compound & symmetry & system & functional & remark & result & experiment \\
\hline
monoclinic Ag$_{5}$InF$_{8}$ & C2/m, No. 12 & neutral native Ag interstitial ($\mathrm{Ag_{i}}$), supercell size: 28 atoms & AK13 & doubtful: the cells may differ in a second way, such as a distortion that only some of them made, so their differences needn't come from the stated change & calculated largest gap near E$_{F}$ 1.494 eV & - \\
tetragonal Cu$_{2}$CdSiSe$_{4}$ & I$\bar{4}$2m, No. 121 & - & r2SCAN & - & calculated largest gap near E$_{F}$ 0.748 eV; calculated highest occupied to lowest unoccupied eigenvalue gap 0.748 eV & - \\
orthorhombic calcium metagermanate perovskite & - & Br substitutional on O ($\mathrm{Br_{O}}$) (5-fold site), 1-in-24 replacement & r²SCAN+rVV10 & - & calculated largest gap near E$_{F}$ 2.245 eV; calculated highest occupied to lowest unoccupied eigenvalue gap 0.000 eV & - \\
monoclinic In$_{2}$AlF$_{5}$ & C2/c, No. 15 & - & PBE0 & - & calculated largest gap near E$_{F}$ 3.636 eV; calculated highest occupied to lowest unoccupied eigenvalue gap 3.636 eV & - \\
monoclinic Ba$_{3}$MoO$_{6}$ & C2/m, No. 12 & Pb substitutional on Ba ($\mathrm{Pb_{Ba}}$) (6-fold site), 1-in-12 replacement & HISS & - & calculated largest gap near E$_{F}$ 2.819 eV; calculated highest occupied to lowest unoccupied eigenvalue gap 2.819 eV & - \\
monoclinic HfZrSSe$_{3}$ & P2/m, No. 10 & neutral vacant Zr site ($\mathrm{Va_{Zr}}$) (next to 2 S and 4 Se), supercell size: 24 atoms & LDA & - & calculated largest gap near E$_{F}$ 0.366 eV; calculated highest occupied to lowest unoccupied eigenvalue gap 0.366 eV & - \\
rhombohedral Ba$_{2}$BiTaO$_{6}$ & - & Cr substitutional on Bi ($\mathrm{Cr_{Bi}}$), 1-in-4 replacement & HSE06 & - & calculated largest gap near E$_{F}$ 2.284 eV; calculated highest occupied to lowest unoccupied eigenvalue gap 2.284 eV; net spin magnetization integrated over the cell 3 μB; largest atomic spin magnetic moment 2.723 μB & Ba2BiTaO6 (R-3): band gap 3.2 eV (film, 40 nm, optical absorption) \\
monoclinic VSbO$_{5}$ & C2/c, No. 15 & neutral vacant vanadium site ($\mathrm{Va_{V}}$), supercell size: 28 atoms & HSE06 & - & calculated largest gap near E$_{F}$ 3.072 eV; calculated highest occupied to lowest unoccupied eigenvalue gap 3.072 eV; net spin magnetization integrated over the cell 3 μB; largest atomic spin magnetic moment 0.848 μB & - \\